Formula & Space group & System & Functional & Remark & Result & experimental value \\
\hline
trigonal S1 Se1 Sn6 Te4 & P3m1 & - & r2SCAN+rVV10 & - & calculated smallest direct gap 0.166 eV & - \\
La2NiZn & R3m & - & DFT-r2SCAN & - & ρ$_{0λ}$ within the basal plane 16.79 10⁻¹⁶ Ω m²; ρλ product along [001] 29.25 10⁻¹⁶ Ω m² & - \\
MnFePt & Imm2, #44 & - & DFT-r2SCAN & not the ground state & calculated E$_{gap}$ 0.0 eV & - \\
Cd$_{2}$BeS$_{2}$Te & I$\bar{4}$m2, #119 & - & DFT-HSE06 & - & crystallographic density D$_{x}$ 4.909 g cm⁻³; mean NN distance 2.430 angstrom; lattice parameter a 4.021 angstrom; unit-cell edge length c 17.81 angstrom; ⟨d⟩ from the Be site to its 4 NNs 2.244 angstrom & - \\
Cu$_{2}$PdZn$_{4}$ & I4/mmm, #139 & - & DFT-HSE06 & - & second-order elastic constant C$_{33}$ 118.3 GPa; second-order elastic constant C$_{44}$ 61.80 GPa; isotropic Poisson ratio (VRH) 0.324; longitudinal wave speed c$_{L}$ in a polycrystal 4.455 km s⁻¹; shear sound speed (polycrystalline) 2.276 km s⁻¹; θ$_{D}$ from the mean sound velocity 307.9 K & - \\
cadmoselite (CdSe) & - & +2% (10$\bar{1}$0) biaxial strain & PBEsol+D3 & - & average volume per atom 27 Å^3/atom & unstrained CdSe (P63mc): volume = 28.05 Å³/atom (diffraction) \\
InGa$_{3}$P$_{4}$ & Pm, #6 & - & PBE0 & - & average volume per atom 22 Å^3/atom & - \\
Heusler NbCo$_{2}$Al & Fm$\bar{3}$m, #225 & +1.6% equibiaxial strain in (001), other strain components zero & r2SCAN+SOC & - & mean density of states in a window of roughly ±0.2 eV centred on E$_{F}$ 0.215 states/eV per atom; maximum atom-resolved spin moment 1.208 μ_B; largest single-atom μ$_{orb}$ (magnitude) 0.034 μ_B & unstrained NbCo2Al (Fm-3m): ordered moment = 0.67 μB (for Co) \\